Cd3ZnTe4 in P-43m
functional: r2SCAN+rVV10
mean linear expansion coefficient α at 1000 K: 6.3 ppm/K
mean linear expansion coefficient α at 1300 K: 6.4 ppm/K

CdAs2 in I4122
functional: r2SCAN+rVV10
mean linear expansion coefficient α at 100 K: 5.4 ppm/K
mean linear expansion coefficient α at 200 K: 7.6 ppm/K
mean linear expansion coefficient α at 300 K: 8.2 ppm/K
mean linear expansion coefficient α at 400 K: 8.4 ppm/K
mean linear expansion coefficient α at 500 K: 8.5 ppm/K
mean linear expansion coefficient α at 700 K: 8.6 ppm/K

CuAlSeS in Cc
functional: DFT-r2SCAN
mean linear expansion coefficient α at 1000 K: 9.8 ppm/K
mean linear expansion coefficient α at 1300 K: 9.9 ppm/K

orthorhombic MgGeN2 in Pna21
functional: DFT-r2SCAN
mean linear expansion coefficient α at 100 K: 0.7 ppm/K
mean linear expansion coefficient α at 200 K: 2.9 ppm/K
mean linear expansion coefficient α at 300 K: 4.5 ppm/K
mean linear expansion coefficient α at 400 K: 5.5 ppm/K
mean linear expansion coefficient α at 500 K: 6.1 ppm/K
mean linear expansion coefficient α at 700 K: 6.6 ppm/K

LaCrTeO6 in P-31c
functional: r2SCAN+U
mean linear expansion coefficient α at 1300 K: 5.3 ppm/K

CaBe2N2 in I4/mcm
functional: DFT-r2SCAN
mean linear expansion coefficient α at 100 K: 5.3 ppm/K
mean linear expansion coefficient α at 200 K: 9.0 ppm/K
mean linear expansion coefficient α at 300 K: 10.6 ppm/K
mean linear expansion coefficient α at 400 K: 11.6 ppm/K
mean linear expansion coefficient α at 500 K: 12.3 ppm/K
mean linear expansion coefficient α at 700 K: 13.0 ppm/K

HfS2 in R-3m
functional: r2SCAN+rVV10
mean linear expansion coefficient α at 100 K: 6.3 ppm/K
mean linear expansion coefficient α at 200 K: 8.8 ppm/K
mean linear expansion coefficient α at 300 K: 9.6 ppm/K
mean linear expansion coefficient α at 400 K: 10.0 ppm/K
mean linear expansion coefficient α at 500 K: 10.1 ppm/K
mean linear expansion coefficient α at 700 K: 10.3 ppm/K

Mg2HfO4 in C2/m
functional: DFT-r2SCAN
mean linear expansion coefficient α at 200 K: 5.4 ppm/K
mean linear expansion coefficient α at 300 K: 7.1 ppm/K
mean linear expansion coefficient α at 400 K: 8.1 ppm/K
mean linear expansion coefficient α at 500 K: 8.6 ppm/K
mean linear expansion coefficient α at 700 K: 9.1 ppm/K
mean linear expansion coefficient α at 1000 K: 9.3 ppm/K

Be2Si2As3P in C2
functional: DFT-r2SCAN
mean linear expansion coefficient α at 100 K: 0.9 ppm/K
mean linear expansion coefficient α at 200 K: 3.5 ppm/K
mean linear expansion coefficient α at 300 K: 5.1 ppm/K
mean linear expansion coefficient α at 400 K: 6.0 ppm/K
mean linear expansion coefficient α at 500 K: 6.4 ppm/K
mean linear expansion coefficient α at 700 K: 6.8 ppm/K

ε-FeSi
functional: DFT-r2SCAN
mean linear expansion coefficient α at 100 K: 3.1 ppm/K
mean linear expansion coefficient α at 200 K: 6.9 ppm/K
mean linear expansion coefficient α at 300 K: 8.4 ppm/K
mean linear expansion coefficient α at 400 K: 9.0 ppm/K
mean linear expansion coefficient α at 500 K: 9.2 ppm/K
mean linear expansion coefficient α at 700 K: 9.4 ppm/K
observed: linear thermal expansion coefficient = 15.7 10⁻⁶/K (polycrystal, 273 K, dilatometry)

cubic InAs in F-43m
functional: r2SCAN+rVV10
mean linear expansion coefficient α at 1000 K: 5.4 ppm/K
mean linear expansion coefficient α at 1300 K: 5.4 ppm/K

B1 BaO
functional: DFT-r2SCAN
mean linear expansion coefficient α at 100 K: 11.2 ppm/K
mean linear expansion coefficient α at 200 K: 14.4 ppm/K
mean linear expansion coefficient α at 300 K: 15.2 ppm/K
mean linear expansion coefficient α at 400 K: 15.5 ppm/K
mean linear expansion coefficient α at 500 K: 15.7 ppm/K
mean linear expansion coefficient α at 700 K: 15.8 ppm/K
observed: linear thermal expansion coefficient = 17.8 10⁻⁶/K (B1, 293 to 1148 K)

CdI2-type TiTe2
functional: r2SCAN+rVV10
mean linear expansion coefficient α at 100 K: 13.2 ppm/K
mean linear expansion coefficient α at 200 K: 16.0 ppm/K
mean linear expansion coefficient α at 300 K: 16.7 ppm/K
mean linear expansion coefficient α at 400 K: 16.9 ppm/K
mean linear expansion coefficient α at 500 K: 17.0 ppm/K
mean linear expansion coefficient α at 700 K: 17.1 ppm/K

Nb2O2F3 in C2/c
functional: DFT-r2SCAN
mean linear expansion coefficient α at 1000 K: 4.7 ppm/K
mean linear expansion coefficient α at 1300 K: 4.8 ppm/K

monoclinic Cu2SiS3
functional: DFT-r2SCAN
mean linear expansion coefficient α at 1000 K: 12.5 ppm/K

Ga2Te5 in I4/m
functional: r2SCAN+rVV10
mean linear expansion coefficient α at 100 K: 10.2 ppm/K
mean linear expansion coefficient α at 200 K: 11.7 ppm/K
mean linear expansion coefficient α at 300 K: 12.0 ppm/K
mean linear expansion coefficient α at 400 K: 12.1 ppm/K
mean linear expansion coefficient α at 500 K: 12.2 ppm/K
mean linear expansion coefficient α at 700 K: 12.2 ppm/K

Ba2CrNbO6 in P63/mmc
functional: r2SCAN+U
mean linear expansion coefficient α at 100 K: 5.1 ppm/K
mean linear expansion coefficient α at 200 K: 8.0 ppm/K
mean linear expansion coefficient α at 300 K: 9.4 ppm/K
mean linear expansion coefficient α at 400 K: 10.0 ppm/K
mean linear expansion coefficient α at 500 K: 10.4 ppm/K
mean linear expansion coefficient α at 700 K: 10.7 ppm/K

alpha-AgAlO2
functional: DFT-r2SCAN
mean linear expansion coefficient α at 100 K: 2.4 ppm/K
mean linear expansion coefficient α at 200 K: 5.4 ppm/K
mean linear expansion coefficient α at 300 K: 7.2 ppm/K
mean linear expansion coefficient α at 400 K: 8.2 ppm/K
mean linear expansion coefficient α at 500 K: 8.7 ppm/K
mean linear expansion coefficient α at 700 K: 9.2 ppm/K

CuGeSiP3 in Cm
functional: DFT-r2SCAN
mean linear expansion coefficient α at 100 K: 1.8 ppm/K
mean linear expansion coefficient α at 200 K: 4.8 ppm/K
mean linear expansion coefficient α at 300 K: 6.2 ppm/K
mean linear expansion coefficient α at 400 K: 6.8 ppm/K
mean linear expansion coefficient α at 500 K: 7.1 ppm/K
mean linear expansion coefficient α at 700 K: 7.4 ppm/K

stannite-type Cu2ZnGeTe4
functional: r2SCAN+rVV10
mean linear expansion coefficient α at 1000 K: 10.3 ppm/K
mean linear expansion coefficient α at 1300 K: 10.5 ppm/K

epsilon-TiO
functional: r2SCAN+U
mean linear expansion coefficient α at 100 K: 2.5 ppm/K
mean linear expansion coefficient α at 200 K: 6.6 ppm/K
mean linear expansion coefficient α at 300 K: 8.9 ppm/K
mean linear expansion coefficient α at 400 K: 10.0 ppm/K
mean linear expansion coefficient α at 500 K: 10.6 ppm/K
mean linear expansion coefficient α at 700 K: 11.3 ppm/K
observed: TiO (NaCl type, Fm-3m): linear thermal expansion coefficient = 12.3 10⁻⁶/K

tetragonal Y2Ge2O7
functional: DFT-r2SCAN
mean linear expansion coefficient α at 100 K: 1.2 ppm/K
mean linear expansion coefficient α at 200 K: 3.0 ppm/K
mean linear expansion coefficient α at 300 K: 4.1 ppm/K
mean linear expansion coefficient α at 400 K: 4.7 ppm/K
mean linear expansion coefficient α at 500 K: 5.1 ppm/K
mean linear expansion coefficient α at 700 K: 5.5 ppm/K

alpha-Zn3V2O8
functional: DFT-r2SCAN
mean linear expansion coefficient α at 100 K: 5.4 ppm/K
mean linear expansion coefficient α at 200 K: 8.7 ppm/K
mean linear expansion coefficient α at 300 K: 10.0 ppm/K
mean linear expansion coefficient α at 400 K: 10.8 ppm/K
mean linear expansion coefficient α at 500 K: 11.2 ppm/K
mean linear expansion coefficient α at 700 K: 11.6 ppm/K
observed: linear thermal expansion coefficient = 18.1 10⁻⁶/K (298 to 873 K, mean coefficient)

Ba2Nb5O9 in P4/mmm
functional: DFT-r2SCAN
mean linear expansion coefficient α at 100 K: 3.5 ppm/K
mean linear expansion coefficient α at 200 K: 5.9 ppm/K
mean linear expansion coefficient α at 300 K: 7.2 ppm/K
mean linear expansion coefficient α at 400 K: 7.8 ppm/K
mean linear expansion coefficient α at 500 K: 8.1 ppm/K
mean linear expansion coefficient α at 700 K: 8.4 ppm/K

La2MoO6 in I41/acd
functional: DFT-r2SCAN
mean linear expansion coefficient α at 100 K: 5.9 ppm/K
mean linear expansion coefficient α at 200 K: 9.0 ppm/K
mean linear expansion coefficient α at 300 K: 10.2 ppm/K
mean linear expansion coefficient α at 400 K: 10.8 ppm/K
mean linear expansion coefficient α at 500 K: 11.0 ppm/K
mean linear expansion coefficient α at 700 K: 11.3 ppm/K

YCuS2 in P212121
functional: DFT-r2SCAN
mean linear expansion coefficient α at 100 K: 10.2 ppm/K
mean linear expansion coefficient α at 200 K: 14.0 ppm/K
mean linear expansion coefficient α at 300 K: 15.1 ppm/K
mean linear expansion coefficient α at 400 K: 15.5 ppm/K
mean linear expansion coefficient α at 500 K: 15.7 ppm/K

D03 Fe3Co
functional: DFT-r2SCAN
mean linear expansion coefficient α at 100 K: 5.0 ppm/K
mean linear expansion coefficient α at 200 K: 9.0 ppm/K
mean linear expansion coefficient α at 300 K: 10.3 ppm/K
mean linear expansion coefficient α at 400 K: 10.9 ppm/K
mean linear expansion coefficient α at 500 K: 11.2 ppm/K
mean linear expansion coefficient α at 700 K: 11.5 ppm/K

ordered WSe1.5S0.5 in P-6m2
functional: r2SCAN+rVV10
mean linear expansion coefficient α at 1000 K: 7.9 ppm/K
mean linear expansion coefficient α at 1300 K: 7.9 ppm/K

CsCl-type YbCd
functional: DFT-r2SCAN
mean linear expansion coefficient α at 100 K: 15.1 ppm/K
mean linear expansion coefficient α at 200 K: 16.6 ppm/K
mean linear expansion coefficient α at 300 K: 17.0 ppm/K
mean linear expansion coefficient α at 400 K: 17.2 ppm/K
mean linear expansion coefficient α at 500 K: 17.3 ppm/K
mean linear expansion coefficient α at 700 K: 17.5 ppm/K

h-GaTe
functional: r2SCAN+rVV10
mean linear expansion coefficient α at 1000 K: 10.9 ppm/K

Ti2AlC MAX phase in P63/mmc
functional: DFT-r2SCAN
mean linear expansion coefficient α at 100 K: 2.6 ppm/K
mean linear expansion coefficient α at 200 K: 5.5 ppm/K
mean linear expansion coefficient α at 300 K: 6.8 ppm/K
mean linear expansion coefficient α at 400 K: 7.4 ppm/K
mean linear expansion coefficient α at 500 K: 7.8 ppm/K
mean linear expansion coefficient α at 700 K: 8.1 ppm/K
observed: linear thermal expansion coefficient = 8.7 10⁻⁶/K

Ca4IrO6 in R-3c
functional: DFT-r2SCAN
mean linear expansion coefficient α at 1000 K: 14.6 ppm/K